Computed values

Compound; Symmetry; Theory; Result; expt.
MnPd5Pt6; #71; r2SCAN; maximum spin moment within an atomic sphere 4.09 Bohr magnetons; -
RbNiBr3; #194; r2SCAN+U+rVV10; "maximum spin moment within an atomic sphere 1.62 Bohr magnetons; energy by which the best altermagnetic configuration is favored over the best non-altermagnetic one -2.7 meV per magnetic atom"; -
CaFe3O5; #63; r2SCAN+U; "maximum spin moment within an atomic sphere 3.87 Bohr magnetons; energy by which the best altermagnetic configuration is favored over the best non-altermagnetic one -5.3 meV per magnetic atom"; ordered moment 3.792 μB (for Fe, 5 K, neutron powder diffraction)
CuNiP2O7; P-1; r2SCAN+U; maximum spin moment within an atomic sphere 1.74 Bohr magnetons; -
LaCo5Ge3; #63; r2SCAN; "maximum spin moment within an atomic sphere 1.82 Bohr magnetons; energy by which the best altermagnetic configuration is favored over the best non-altermagnetic one -72 meV per magnetic atom"; -
CeYbSe3; #63; r2SCAN+rVV10; maximum spin moment within an atomic sphere 0.74 Bohr magnetons; -
MgNbFeIr; #216; r2SCAN; maximum spin moment within an atomic sphere 2.53 Bohr magnetons; -
AgCrSnSe4; Imma; r2SCAN; "maximum spin moment within an atomic sphere 2.92 Bohr magnetons; energy by which the best altermagnetic configuration is favored over the best non-altermagnetic one -30 meV per magnetic atom"; -
Fe3Ir2; #12; r2SCAN; maximum spin moment within an atomic sphere 3.03 Bohr magnetons; -
VRhAs; #189; r2SCAN; maximum spin moment within an atomic sphere 2.00 Bohr magnetons; -
AgCrP2S6; #13; r2SCAN+rVV10; maximum spin moment within an atomic sphere 2.70 Bohr magnetons; -
Pu2C3; #220; r2SCAN; "maximum spin moment within an atomic sphere 4.39 Bohr magnetons; mean spin-splitting energy over the uppermost 1 eV of the occupied bands 0.008 eV; average spin splitting in the lowest 1 eV of unoccupied states 0.009 eV; maximum spin polarisation of the current 0.0 %; energy by which the best altermagnetic configuration is favored over the best non-altermagnetic one 14 meV per magnetic atom"; -
rhombohedral LaCuO3; -; r2SCAN; "maximum spin moment within an atomic sphere 0.71 Bohr magnetons; mean spin-splitting energy over the uppermost 1 eV of the occupied bands 0.021 eV; average spin splitting in the lowest 1 eV of unoccupied states 0.011 eV; energy by which the best altermagnetic configuration is favored over the best non-altermagnetic one 79 meV per magnetic atom"; -
Pb2CoWO6; #12; r2SCAN+U; maximum spin moment within an atomic sphere 2.64 Bohr magnetons; -
Nb4MoS8; #194; r2SCAN; "maximum spin moment within an atomic sphere 1.49 Bohr magnetons; energy by which the best altermagnetic configuration is favored over the best non-altermagnetic one -40 meV per magnetic atom"; -
Co2RuGaC; #123; r2SCAN; maximum spin moment within an atomic sphere 1.09 Bohr magnetons; -
LaMgCoGe2; #119; r2SCAN; maximum spin moment within an atomic sphere 1.69 Bohr magnetons; -
BiNi4O8; R-3; r2SCAN+U; maximum spin moment within an atomic sphere 1.64 Bohr magnetons; -
SrFe2Al10; #63; r2SCAN; "maximum spin moment within an atomic sphere 1.60 Bohr magnetons; mean spin-splitting energy over the uppermost 1 eV of the occupied bands 0.044 eV; average spin splitting in the lowest 1 eV of unoccupied states 0.053 eV; maximum spin polarisation of the current 13 %; energy by which the best altermagnetic configuration is favored over the best non-altermagnetic one 3.8 meV per magnetic atom"; -
LiMnP2S6; #15; r2SCAN+rVV10; maximum spin moment within an atomic sphere 3.69 Bohr magnetons; -
Fe3AlGe; #166; r2SCAN; "maximum spin moment within an atomic sphere 2.42 Bohr magnetons; energy by which the best altermagnetic configuration is favored over the best non-altermagnetic one -306 meV per magnetic atom"; -
ScGa2MoO6; #15; r2SCAN+U; maximum spin moment within an atomic sphere 1.78 Bohr magnetons; -
ScFe2Pt9; #123; r2SCAN; maximum spin moment within an atomic sphere 3.62 Bohr magnetons; -
Ba2CoF6; C2/m; r2SCAN+U; maximum spin moment within an atomic sphere 2.61 Bohr magnetons; -